Within PBE, RuNb2N3 (P-62m) is found to have a formation enthalpy of -0.38 eV/atom.
Within MACE-MPA-0 (machine-learned potential), TiSiO<sub>4</sub> (titanium orthosilicate) (#3) ((100) in-plane biaxial strain of +1.5%) is found to have a volume per atom of 16.5 Å^3/atom.
Within r2SCAN, NbTi<sub>2</sub>W<sub>3</sub>N<sub>6</sub> (#156) (at a pressure of 2.5 GPa) is found to have a density of states N(E) averaged over approximately E<sub>F</sub> ± 0.4 eV of 0.391 states/eV per atom.
As measured, MgGeN2 (Pna21) has a band gap of 4.28 eV (film, optical transmittance). MgGeN2 (P21/c) (-2% biaxial strain in the (010) plane) was studied in HSE06, where its computed minimum vertical band gap equals 3.820 eV.
PbGeSi<sub>14</sub> (#111) was studied in PET-OMAD-S (machine-learned potential), where its second-order elastic constant C<sub>44</sub> equals 52.61 GPa.
When unstrained MoS2 (R3m) is measured, the volume is 17.68 Å³/atom (diffraction). rhombohedral molybdenum(IV) sulfide ((0001) in-plane biaxial strain of -0.75%) was studied in GFN1-xTB (tight binding) (remark: doubtful: it relaxed to a cell whose proportions differ from the given one's by over 8%), where its volume per atom equals 17.6 Å^3/atom.
YSc<sub>4</sub>N<sub>5</sub> (#12) was studied in PBEsol, where its formation enthalpy equals -1.99 eV/atom.
Within PET-MAD-S 1.6+D3(BJ) (machine-learned potential), ordered W<sub>0.25</sub>Mo<sub>0.75</sub>S<sub>1.75</sub>Se<sub>0.25</sub> (#156) (-4.5% strain applied along the [1-100] axis) is found to have a volume per atom of 17.6 Å^3/atom.
As measured, unstrained SiO2 (P63/mmc) has a volume of 15.23 Å³/atom (diffraction). β-tridymite silicon dioxide (#194) ((0001) in-plane biaxial strain of +1.2%) was studied in Vashishta (force field), where its volume per atom equals 17.5 Å^3/atom.
Within HSE06@PBE, a sheet of WMoS4 is found to have an E<sub>vac</sub> − E<sub>CBM</sub> of 3.61 eV.
Within PBE, TaW (#65) is found to have a density of states N(E) averaged over approximately E<sub>F</sub> ± 0.2 eV of 0.762 states/eV per atom, a mean carrier speed at the Fermi energy of 6.293 10⁵ m/s and an energy per atom referenced to the P2/m structure of -9.62 meV atom⁻¹.
ordered Ta<sub>0.5</sub>Nb<sub>0.5</sub>Al<sub>5</sub> (#149) ((0001) in-plane biaxial strain of +1.5%) was studied in PBE, where its volume per atom equals 16.7 Å^3/atom.
ordered Hf<sub>0.5</sub>Ti<sub>0.5</sub>Ge (#11) was studied in PET-MAD-S 1.6 (machine-learned potential) (remark: without LO-TO splitting), where its highest phonon wavenumber at q = 0 (without LO–TO splitting) equals 260 cm-1.
ordered Mg<sub>0.25</sub>Cd<sub>0.25</sub>Zn<sub>0.5</sub>O (#1) was studied in PBE (remark: doubtful: it relaxed to a cell whose proportions differ from the given one's by over 8%), where its volume per atom equals 14.0 Å^3/atom.
Within PBE, Heusler YCu2In (Fm-3m) is found to have a second-order elastic constant C<sub>44</sub> of 43.71 GPa, a Poisson's ratio (Voigt–Reuss–Hill average) of 0.310, a polycrystalline longitudinal sound velocity of 4.242 km/s, an aggregate shear-wave velocity V<sub>S</sub> of 2.224 km/s and a Θ<sub>D</sub> (elastic) of 279.7 K.
ordered Na<sub>0.75</sub>Li<sub>0.25</sub>Br (#215) was studied in PW91, where its volume per atom equals 33.8 Å^3/atom.